BaTb2Mn2O7 (C2/m): calculated and measured properties

Volume
- calculated, r2SCAN+U: 12.69 Å³/atom
- calculated, PBE+U: 13.1 Å³/atom
- measured: 12.66 Å³/atom (diffraction)